W₂CoFeO₈ (No. 3), +1% biaxial strain in the (001) plane by DFT (PBE) → cell volume per atom 11.3 Å^3/atom
TaNbN2 (Imm2), +3% uniaxial strain along [001] by AM05 → cell volume per atom 10.9 Å^3/atom
GeTiO4 (P-3m1), P-3m1 order with 62% unlike pairs by DFT (PBEsol) → cell volume per atom 22.6 Å^3/atom
Zn₂HgCdS₄ (No. 156), P3m1 order with 40% unlike pairs by Stillinger-Weber (force field) → cell volume per atom 22.2 Å^3/atom
Al₃Zr₃Lu₂ (No. 38) by SevenNet-0 (machine-learned potential) (remark: doubtful: it relaxed to a cell whose proportions differ from the given one's by over 8%) → cell volume per atom 21.7 Å^3/atom
CuLiO₂ (No. 12) by MACE-MPA-0 (machine-learned potential) → cell volume per atom 9.9 Å^3/atom
Al₅Co₂Rh₅Ti₂ (No. 99) by DFT (PBEsol) → cell volume per atom 13.0 Å^3/atom
wurtzite ZnSe (P63mc), +0.5% uniaxial strain along [0001] by DFT (PBE) → cell volume per atom 23.6 Å^3/atom; vs measured: unstrained ZnSe (P63mc): volume 22.39 Å³/atom (diffraction)
SnPb₄S₅ (No. 139), at 8 GPa by DFT (PBEsol) → cell volume per atom 22.7 Å^3/atom
MnCoNi6 (Pmm2) by MACE-MPA-0 (machine-learned potential) → cell volume per atom 11.2 Å^3/atom
Hf2Zr2N3 (R3m), -0.75% biaxial strain in the (10-10) plane by DFT (PBE) → cell volume per atom 13.5 Å^3/atom
Ga₂InN₃ (No. 8), Cm order with 50% unlike pairs by PET-OMAD-S (machine-learned potential) → cell volume per atom 12.7 Å^3/atom
TlSe (No. 225) by PET-OMAD-S (machine-learned potential) → cell volume per atom 26.2 Å^3/atom; vs measured: TlSe (I4/mcm): volume 28.02 Å³/atom (diffraction)
Sb₂Ga₃As₅ (No. 8) by DFT (PBE) (remark: doubtful: the cells may differ in a second way, such as a distortion that only some of them made, so their differences needn't come from the stated change) → cell volume per atom 26.0 Å^3/atom
CoNiSi2 (Pmn21) by SevenNet-l3i5 (machine-learned potential) (remark: doubtful: it relaxed to a cell whose proportions differ from the given one's by over 8%) → cell volume per atom 11.9 Å^3/atom
TiW3 (P2/m) by DFT (PBE) → cell volume per atom 16.0 Å^3/atom
4H-SiC (No. 186) by SevenNet-0 (machine-learned potential) → cell volume per atom 10.5 Å^3/atom; vs measured: SiC (R3m): volume 10.33 Å³/atom (diffraction)
Pt₂GeSi (No. 31), at 20 GPa by DFT (PBEsol) → cell volume per atom 14.2 Å^3/atom
Zr₃Hf₂N₅ (No. 166), +3% biaxial strain in the (0001) plane by DFT (PBE) → cell volume per atom 12.4 Å^3/atom
Zr₂CSe MAX phase by DFT (PBEsol) → cell volume per atom 16.0 Å^3/atom
PbNa₂O₂ (No. 19) by SevenNet-l3i5+D3(BJ) (machine-learned potential) → cell volume per atom 16.5 Å^3/atom
Mg₃CdS₃Se (No. 156) by DFT (PBEsol) → cell volume per atom 23.9 Å^3/atom
CrN (No. 139), +1.2% biaxial strain in the (001) plane by MACE-MPA-0 (machine-learned potential) → cell volume per atom 8.8 Å^3/atom; vs measured: unstrained CrN (Fm-3m): volume 8.92 Å³/atom (diffraction)
NbOCl₃ (No. 136), at 1.5 GPa by PET-MAD-S 1.6+D3(BJ) (machine-learned potential) → cell volume per atom 21.2 Å^3/atom; vs measured: NbOCl3 (P42/mnm) at ambient pressure: volume 23.40 Å³/atom (diffraction)